Computed values

Crystal; Symmetry; Case; experiment; Theory; Remark; Result
GaPd2Ca2 (100) surface; C2/c, no. 15; 9.5 Å thin film; -; HSE; -; density of electronic states g(E) within roughly 0.2 eV on either side of the Fermi level 0.377 states/eV per atom
SnIn2CdAsP3; Cm, no. 8; -; -; r²SCAN; -; "Voigt–Reuss–Hill shear modulus 31.74 GPa; VRH Young's modulus 81.75 GPa; ΔH_mix relative to CdIn2SnAs4 (I-42m) and CdIn2SnP4 (I-42m) 2.766 meV atom⁻¹; Poisson's ratio from the Hill-averaged bulk and shear moduli 0.288; aggregate compressional wave velocity VP 4.632 km s⁻¹; shear sound speed (polycrystalline) 2.529 km s⁻¹"
triiron silicide; P4/mmm, no. 123; neutral iron-on-silicon antisite defect (Fe_Si), 32 atoms/cell; -; optPBE-vdW; -; "density of electronic states g(E) within roughly 0.4 eV on either side of the Fermi level 0.876 states/eV per atom; spin polarization near the Fermi level 19.37 %; net spin magnetization integrated over the cell 35.45 μ_B; maximum local spin moment 2.484 μ_B"
scandium monogermanide; P21/m, no. 11; -; -; GGA-PBEsol; -; density of electronic states g(E) within roughly 0.4 eV on either side of the Fermi level 0.512 states/eV per atom
MnHf6AsP; P-6, no. 174; -; -; MACE-MPA-0 (machine-learned potential); -; formation enthalpy -0.67 eV/atom
Cs2Fe2IBr5; Cm; -; -; HSE; -; calculated band gap 2.59 eV
In2YCsBr6; R3, no. 146; neutral indium vacancy defect (Vac_In) (site 2 of 2), 30-site supercell, all Δμ = 0 relative to the elemental phases; -; r²SCAN; -; defect formation energy 0.50 eV
Co3Mn (11-20) surface; P-6m2, no. 187; 4.9 Å thin film; -; r²SCAN; -; surface energy per unit area 1.88 J/m2
Hf4SSe7; Pm; Nb substituting for Hf (site 3 of 4), 1 in 8; -; r2SCAN+D3(BJ); -; "a 6.431 angstrom; unit-cell parameter b 3.714 angstrom; c lattice constant 12.33 angstrom; average bond length at the dopant site (6 nearest neighbors) 2.596 angstrom; per-atom volume change ΔV/V0 -1.602 %"
Ta2ZrSiC4 (11-20) surface; P3m1, no. 156; 6.7 Å thin film; -; r²SCAN; -; VBM depth below vacuum 3.91 eV
InLaMgSiO6; I-4, no. 82; -; -; GGA-PBEsol; doubtful: the cell and its end members may not have kept one structure; ΔH_mix relative to MgLa2SiO6 (I4/m) and MgIn2SiO6 (I4/m) 7.234 meV atom⁻¹
GaLaOSe2; Pca21, no. 29; -; -; r²SCAN; -; "a 5.999 angstrom; unit-cell parameter b 12.30 angstrom; c lattice constant 5.978 angstrom"
MoCu; P4/mmm; (110) surface, 5.4 Å film; -; optB86b-vdW; doubtful: it includes the strain energy of another functional's geometry; surface energy per unit area 2.88 J/m2
HgCd5S3Se3; P3m1, no. 156; manganese incorporated on the cadmium sublattice (Mn_Cd) (site 1 of 5), on 1 of 15 sublattice sites; -; HSE; -; "calculated largest energy gap near the Fermi level 1.063 eV; calculated ε(lowest unoccupied) − ε(highest occupied) 1.063 eV; net spin magnetization integrated over the cell 5 μ_B; maximum local spin moment 4.497 μ_B"
Zn8Hf; I4/mmm, no. 139; neutral zinc vacancy defect (Vac_Zn) (next to 2 Hf and 10 Zn), 27-atom host supercell, Hf-rich regime; -; SevenNet-l3i5 (machine-learned potential); -; defect formation energy 0.72 eV
CuScBaTe3 (010) surface; P21/m, no. 11; 8.5 Å thin film; -; HISS+SOC; doubtful: it includes the strain energy of another functional's geometry; surface energy per unit area 0.46 J/m2
In3AuPd5; P63/mcm, no. 193; zinc incorporated on the palladium sublattice (Zn_Pd) (14-fold site), on 1 of 20 sublattice sites; -; r2SCAN+SOC; -; density of electronic states g(E) within roughly 0.4 eV on either side of the Fermi level 0.343 states/eV per atom
Ag2AlBO4; I-4; (100) surface, 12.0 Å film; -; GGA-PBEsol; -; electron affinity 4.68 eV
Pt2Ti; -; (010) slab, ~8 Å thick, outermost Pt replaced by Ag; -; v2-sregTM; -; "density of electronic states g(E) within roughly 0.2 eV on either side of the Fermi level 0.790 states/eV per atom; spin polarization near the Fermi level 9.43 %; maximum local spin moment 0.712 μ_B"
ZnLiNaO2 (100) surface; C2/m, no. 12; 21.1 Å thin film; -; HSE; -; "mean distance to the closest neighbouring atom 1.981 angstrom; slab thickness between the outermost nuclei 19.61 angstrom; shortest nearest-neighbor distance 1.895 angstrom"
Sn2AgMgSr (100) surface; I-4m2, no. 119; 13.8 Å thin film; -; HSE; doubtful: it includes the strain energy of another functional's geometry; surface energy per unit area 0.79 J/m2
Ba2AuAg3Sn4; P-4m2; -; -; rMS-RPBEl; -; density of electronic states g(E) within roughly 0.4 eV on either side of the Fermi level 0.469 states/eV per atom
BeO; F-43m; -; BeO (wurtzite, P63mc): band gap = 10.6 eV; HSE; -; "calculated largest energy gap near the Fermi level 8.696 eV; calculated ε(lowest unoccupied) − ε(highest occupied) 8.696 eV"
InAu4Pd (100) surface; C2/m, no. 12; 13.0 Å thin film; -; GGA-PBEsol; -; surface energy per unit area 1.19 J/m2
CuRu3Ti4; Pmmm, no. 47; hafnium incorporated on the titanium sublattice (Hf_Ti) (next to 4 Cu and 4 Ru), on 1 of 16 sublattice sites; -; r²SCAN; -; ΔE_sub 0.14 eV
HgFr2F2Cl2 (100) surface; I4/mmm, no. 139; 9.9 Å thin film; -; HSE; -; calculated minimum vertical band gap 4.266 eV
SnCs2Cl2I2 (100) surface; I4/mmm, no. 139; 11.1 Å thin film; -; PBEsol+D3; doubtful: it includes the strain energy of another functional's geometry; surface energy per unit area 0.25 J/m2
ErKTe2; R-3m, no. 166; -; a = 4.41, c = 24.27 Å (diffraction); GGA-PBEsol; -; "a 4.420 angstrom; c lattice constant 24.35 angstrom; density 5.582 g/cm3; mean distance to the closest neighbouring atom 3.166 angstrom; shortest nearest-neighbor distance 3.061 angstrom"
Pt4Sr2Si3; C2, no. 5; neutral silicon-on-platinum antisite defect (Si_Pt) (3-fold site), 36 atoms/cell; -; GGA-PBEsol; -; density of electronic states g(E) within roughly 0.4 eV on either side of the Fermi level 0.493 states/eV per atom
PdZrGe (010) surface; P21/m, no. 11; 5.9 Å thin film; -; GGA-PBEsol; -; density of electronic states g(E) within roughly 0.2 eV on either side of the Fermi level 0.650 states/eV per atom
Pd4Au3; Immm; -; -; EAM (force field); -; average volume per atom 15.7 Å³/atom
CoSn2; I4/mcm; Sb substituting for Sn, 1 in 16; -; DFT-LDA; -; density of electronic states g(E) within roughly 0.4 eV on either side of the Fermi level 0.564 states/eV per atom